Calculated properties

DFT-PBEsol predicts that Mn₄GaAlC₂ (manganese gallium aluminum carbide) [P6̄m2] has a density of states within about 0.2 eV of the Fermi energy of 0.630 states/eV per atom, a spin polarization near E_F of -19.82 % and a largest atomic spin magnetic moment of 1.714 Bohr magnetons.
DFT-PBE predicts that Ta₂NbVO₁₀ (tantalum niobium vanadium oxide) [Pmm2] has an electron band mass of 0.81 m0.
DFT (r2SCAN) predicts that ZrSi₂ (zirconium silicide) [Cmcm] has an a of 3.688 Å, a lattice parameter b of 14.86 Å, a lattice parameter c of 3.667 Å, a ρ_calc of 4.870 g cm⁻³, a mean nearest-neighbour distance of 2.571 Å and a minimum pair distance r_min around Zr sites of 2.723 Å. Measurements on ZrSi2 (Cmcm) find a = 3.72, b = 14.76, c = 3.67 Å (diffraction, on the paper's own axes) and a density of 4880 kg/m³ (orthorhombic).
DFT-PBE predicts that CrPd2NiB2 [C222] has a largest atomic spin magnetic moment of 3.520 Bohr magnetons.
DFT-PBEsol predicts that CoNi₃Si₈ (cobalt nickel silicide) [Pm3̄m] (+0.75% (001) biaxial strain) has an E(ε) − E(0) of 1.021 meV atom⁻¹ and a half-trace of the in-plane stress tensor (compression negative) of 1.745 GPa.
DFT-PBEsol gives PdNiGe₂ (palladium nickel germanide) [Pmn2₁] ((001) biaxial strain, ε_∥ = +1.5%, ε_⊥ = 0) a mean nearest-neighbour distance of 2.425 Å, a shortest Ni nearest-neighbour distance of 2.433 Å and a maximum distance from Ni to its first-shell neighbors of 2.950 Å.
SevenNet-l3i5 (machine-learned potential) gives the Zr-Os-Cu compound Zr₂OsCu [P4/mmm] (+0.8% strain applied along the [110] axis) a V/N of 17.8 A^3/atom.
CHGNet 0.3.0 (machine-learned potential) predicts that rock salt VN (remark: doubtful: the cell's symmetry or starting geometry may have kept it from a lower structure) has a V/N of 8.8 A^3/atom. When VN (Fm-3m) is measured, the volume is 8.79 Å³/atom (diffraction).
SevenNet-l3i5 (machine-learned potential) gives ZrCrN₂ (zirconium chromium nitride) [P3̄m1] (remark: not the ground state; without LO-TO splitting) a maximum zone-center phonon frequency (no LO-TO splitting) of 437 1/cm.
DFT (LDA) predicts that Ti₃CN₂ [C2/m] (Immm ordering) (remark: doubtful: it includes the strain energy of another functional's geometry) has a total energy with respect to the C2/c-ordered phase of 1.056 meV atom⁻¹.
DFT-PBEsol predicts that alpha-VSr₂O₄ [I4/mmm] (-0.75% (110) biaxial strain) has a V/N of 12.7 A^3/atom. In the lab, unstrained VSr2O4 (I4/mmm) shows a volume of 13.22 Å³/atom (diffraction).
PBE+U predicts that SrCoF₄ (strontium cobalt fluoride) [I4/mcm] has a magnetization M of 0.50 μB per atom.
DFT-PBEsol gives InScAl₂Sb₄ (indium scandium aluminum antimonide) [Pmm2] a directional harmonic mean hole mass ⟨1/m_h*⟩⁻¹ of 0.312 m0.
DFT-PBEsol predicts that KCsGe₂Cl₆ [P4/mmm] (P = 6 GPa) has an a of 4.930 Å, a lattice parameter c of 9.867 Å, a ρ_calc of 3.669 g cm⁻³, a mean nearest-neighbour distance of 2.660 Å, a shortest Ge nearest-neighbour distance of 2.445 Å and a maximum distance from Ge to its first-shell neighbors of 2.489 Å.
DFT (LDA) gives ordered W₀.₂Mo₀.₈ [I4/m] (+1% (100) biaxial strain) a V/N of 15.3 A^3/atom.
DFT-PBE predicts that L12 ZnPt₃ has a V/N of 15.2 A^3/atom. Measurements on it find a volume of 14.75 Å³/atom (diffraction).